First-principles data

| Crystal | Symmetry | Case | expt. | Theory | Remark | Result |
|---|---|---|---|---|---|---|
| ordered Hf₀.₇₅Zr₀.₂₅S₀.₇₅Se₁.₂₅ | No. 8 | - | - | r2SCAN+D3(BJ) | - | unit cell dimension a 25.16 Å; lattice parameter b 3.709 Å; c 6.419 Å; theoretical density 6.405 g/cm3; average nearest-neighbor distance 2.589 Å; β angle of the conventional unit cell 104.7 degrees |
| GaAlBSb3 | Cm | - | - | HSE06 hybrid DFT | - | unit cell dimension a 4.091 Å; lattice parameter b 5.912 Å; c 7.159 Å; theoretical density 5.240 g/cm3; average nearest-neighbor distance 2.413 Å |
| CH₃F₂NOS | No. 2 | - | a = 5.22, b = 6.383, c = 7.041 Å (single crystal, 140 K, single-crystal X-ray diffraction, on the paper's own axes) | r2SCAN+D3(BJ) | - | unit cell dimension a 5.079 Å; lattice parameter b 6.195 Å; c 6.910 Å; theoretical density 1.916 g/cm3; average nearest-neighbor distance 1.310 Å; shortest O nearest-neighbour distance 1.415 Å |
| Sn₃Pb₃STe₅ | No. 8 | (001) plane strained biaxially by -1.6% | - | HSE06 hybrid DFT | - | unit cell dimension a 23.30 Å; lattice parameter b 4.419 Å; c 7.888 Å; theoretical density 7.139 g/cm3; average nearest-neighbor distance 2.988 Å; shortest Sn nearest-neighbour distance 2.628 Å |
| C2N4O4S3 | C2/c | at 4.5 GPa | C2N4O4S3 (C2/c): b = 8.436 Å (single crystal, 293 K, single-crystal X-ray diffraction, on the paper's own axes) | HSE06+D3 | - | unit cell dimension a 12.96 Å; lattice parameter b 7.999 Å; c 7.849 Å; theoretical density 2.418 g/cm3; average nearest-neighbor distance 1.368 Å; shortest O nearest-neighbour distance 1.217 Å |
| PtAu₂Fe₄ | No. 65 | - | - | DFT (PBEsol) | - | unit cell dimension a 2.909 Å; lattice parameter b 23.46 Å; c 2.850 Å; theoretical density 13.87 g/cm3; average nearest-neighbor distance 2.515 Å |
| MgTi₂Pt₉ | No. 123 | - | - | DFT (PBEsol) | - | unit cell dimension a 3.902 Å; c 11.69 Å; theoretical density 17.51 g/cm3; average nearest-neighbor distance 2.713 Å |
| SnPbS₂ | No. 47 | - | SnPbS2 (teallite, Pnma): density = 6.4 g/cm³ | r2SCAN meta-GGA | - | unit cell dimension a 4.166 Å; lattice parameter b 5.900 Å; c 12.51 Å; theoretical density 6.318 g/cm3; average nearest-neighbor distance 2.924 Å |
| LaGaAsBi | No. 20 | - | - | r2SCAN meta-GGA | - | unit cell dimension a 4.306 Å; lattice parameter b 22.94 Å; c 4.328 Å; theoretical density 7.652 g/cm3; average nearest-neighbor distance 2.876 Å; shortest La nearest-neighbour distance 3.222 Å |
| TiMnTe4 | C2/m | +1.6% biaxial strain in the (100) plane | - | r2SCAN+rVV10 | - | unit cell dimension a 14.23 Å; lattice parameter b 3.915 Å; c 6.714 Å; theoretical density 6.158 g/cm3; average nearest-neighbor distance 2.744 Å; shortest Mn nearest-neighbour distance 2.734 Å |
| MgV₂O₅ | No. 63 | P = 12 GPa | MgV2O5 (Cmcm): a = 3.692 Å (X-ray diffraction, on the paper's own axes) | r2SCAN meta-GGA | - | unit cell dimension a 3.638 Å; lattice parameter b 9.550 Å; c 10.57 Å; theoretical density 3.730 g/cm3; average nearest-neighbor distance 1.775 Å; shortest Mg nearest-neighbour distance 1.949 Å |
| orthorhombic La₂CuO₄ | - | (001) plane strained biaxially by +3% | La2CuO4 (Cmce): a = 3.8 Å (on the paper's own axes); unstrained La2CuO4 (Cmce): density = 7.03 g/cm³ (single crystal, annealed in N2) | r2SCAN meta-GGA | - | unit cell dimension a 5.471 Å; lattice parameter b 13.52 Å; c 5.282 Å; theoretical density 6.894 g/cm3; average nearest-neighbor distance 2.170 Å; shortest La nearest-neighbour distance 2.369 Å |
| CsCr5Se8 | C2/m | at 0.5 GPa | - | r2SCAN meta-GGA | - | unit cell dimension a 18.98 Å; lattice parameter b 3.685 Å; c 9.191 Å; theoretical density 5.474 g/cm3; average nearest-neighbor distance 2.583 Å; shortest Cr nearest-neighbour distance 2.479 Å |
| Mn₂V₂Cr₃Ru | No. 47 | - | - | DFT (PBEsol) | doubtful | unit cell dimension a 2.871 Å; lattice parameter b 4.087 Å; c 8.055 Å; theoretical density 8.234 g/cm3; average nearest-neighbor distance 2.449 Å |
| C₅H₈F₄N₂O | No. 15 | - | a = 10.33, b = 10.607, c = 6.864 Å (93 K, on the paper's own axes) | r2SCAN+D3(BJ) | - | unit cell dimension a 10.12 Å; lattice parameter b 10.52 Å; c 6.784 Å; theoretical density 1.802 g/cm3; average nearest-neighbor distance 1.228 Å; β angle of the conventional unit cell 106.2 degrees |
| In3Ga5Sb5As3 | Pmm2 | +1.5% biaxial strain in the (100) plane | - | r2SCAN meta-GGA | - | unit cell dimension a 4.287 Å; lattice parameter b 4.401 Å; c 24.92 Å; theoretical density 5.392 g/cm3; average nearest-neighbor distance 2.638 Å; shortest Ga nearest-neighbour distance 2.542 Å |
| ordered Mg₀.₂₅Hg₀.₂₅Zn₀.₂₅Cd₀.₂₅S | No. 8 | - | - | HSE06 hybrid DFT | - | unit cell dimension a 13.39 Å; lattice parameter b 4.042 Å; c 7.019 Å; theoretical density 4.711 g/cm3; average nearest-neighbor distance 2.426 Å; β angle of the conventional unit cell 99.92 degrees |
| CdZn3O4 | P-4m2 | -2.25% biaxial strain in the (001) plane | - | HSE06 hybrid DFT | - | unit cell dimension a 3.240 Å; c 9.796 Å; theoretical density 6.014 g/cm3; average nearest-neighbor distance 2.009 Å; shortest O nearest-neighbour distance 1.984 Å; maximum distance from O to its first-shell neighbors 2.182 Å |
| CV₂ | No. 164 | uniaxial [0001] strain of +1.2% | unstrained CV2 (Mo2C type, P-3m1): a = 2.9, c = 4.587 Å, density = 5.75 g/cm³ (x-ray) | r2SCAN meta-GGA | - | unit cell dimension a 2.871 Å; c 4.556 Å; theoretical density 5.815 g/cm3; average nearest-neighbor distance 2.020 Å; shortest C nearest-neighbour distance 2.020 Å; maximum distance from C to its first-shell neighbors 2.020 Å |
| Zr2Pt2GaBi | I-42d | +1% biaxial strain in the (110) plane | - | HSE06 hybrid DFT | - | unit cell dimension a 6.344 Å; c 12.76 Å; theoretical density 11.01 g/cm3; average nearest-neighbor distance 2.683 Å; shortest Zr nearest-neighbour distance 2.649 Å; maximum distance from Zr to its first-shell neighbors 3.296 Å |
| SrCu2O3 | Pmmn | -3% uniaxial strain along [001] | - | DFT (PBEsol) | - | unit cell dimension a 3.928 Å; lattice parameter b 11.48 Å; c 3.395 Å; theoretical density 5.701 g/cm3; average nearest-neighbor distance 2.003 Å; shortest Cu nearest-neighbour distance 1.883 Å |
| PdNi₄Cu₄In₃ | No. 156 | P = 6 GPa | - | r2SCAN meta-GGA | - | unit cell dimension a 4.176 Å; c 10.38 Å; theoretical density 9.953 g/cm3; average nearest-neighbor distance 2.507 Å; shortest In nearest-neighbour distance 2.456 Å; maximum distance from In to its first-shell neighbors 3.064 Å |
| CsCl-type CaO | - | - | CaO (Fm-3m): density = 3.35 g/cm³ (theoretical (fully dense)) | HSE06 hybrid DFT | - | unit cell dimension a 2.914 Å; theoretical density 3.762 g/cm3; average nearest-neighbor distance 2.524 Å; shortest Ca nearest-neighbour distance 2.524 Å; maximum distance from Ca to its first-shell neighbors 2.524 Å |
| ordered In₀.₅Al₀.₅Se | No. 122 | P = 0.5 GPa | - | HSE06 hybrid DFT | - | unit cell dimension a 7.222 Å; c 8.456 Å; theoretical density 4.514 g/cm3; average nearest-neighbor distance 2.599 Å; shortest Al nearest-neighbour distance 2.391 Å; maximum distance from Al to its first-shell neighbors 2.391 Å |
| La₂NiSnO₆ | No. 123 | P = 4.5 GPa | - | r2SCAN meta-GGA | - | unit cell dimension a 3.946 Å; c 8.000 Å; theoretical density 7.349 g/cm3; average nearest-neighbor distance 2.108 Å; shortest La nearest-neighbour distance 2.627 Å; maximum distance from La to its first-shell neighbors 3.004 Å |
| Ga₆AlP₆As | No. 160 | P = 2 GPa | - | r2SCAN meta-GGA | - | unit cell dimension a 3.850 Å; c 66.00 Å; theoretical density 4.151 g/cm3; average nearest-neighbor distance 2.349 Å |
| TaTiW₄ | No. 12 | uniaxial [010] strain of +0.8% | - | r2SCAN meta-GGA | - | unit cell dimension a 10.14 Å; lattice parameter b 3.204 Å; c 6.342 Å; theoretical density 16.35 g/cm3; average nearest-neighbor distance 2.732 Å; shortest Ti nearest-neighbour distance 2.791 Å |
| CsGdO2 | P63/mmc | - | - | DFT (PBEsol) | - | unit cell dimension a 3.560 Å; c 13.52 Å; theoretical density 7.210 g/cm3; average nearest-neighbor distance 2.522 Å; shortest Gd nearest-neighbour distance 2.347 Å; maximum distance from Gd to its first-shell neighbors 2.347 Å |
| Pd₅AuSb | No. 123 | - | - | r2SCAN meta-GGA | - | unit cell dimension a 4.027 Å; c 7.372 Å; theoretical density 11.81 g/cm3; average nearest-neighbor distance 2.689 Å |
| Zn3Hg2S4Te | Imm2 | - | - | r2SCAN meta-GGA | - | unit cell dimension a 4.029 Å; lattice parameter b 4.068 Å; c 28.86 Å; theoretical density 5.991 g/cm3; average nearest-neighbor distance 2.430 Å; shortest Te nearest-neighbour distance 2.595 Å |
| Li₂ZnSi | No. 216 | - | - | r2SCAN meta-GGA | - | unit cell dimension a 6.002 Å; theoretical density 3.298 g/cm3; average nearest-neighbor distance 2.599 Å |
| Sc4SeTe2 | R-3m | -1% biaxial strain in the (11-20) plane | - | DFT (PBEsol) | - | unit cell dimension a 3.802 Å; c 38.62 Å; theoretical density 5.250 g/cm3; average nearest-neighbor distance 2.784 Å; shortest Se nearest-neighbour distance 2.658 Å; maximum distance from Se to its first-shell neighbors 2.677 Å |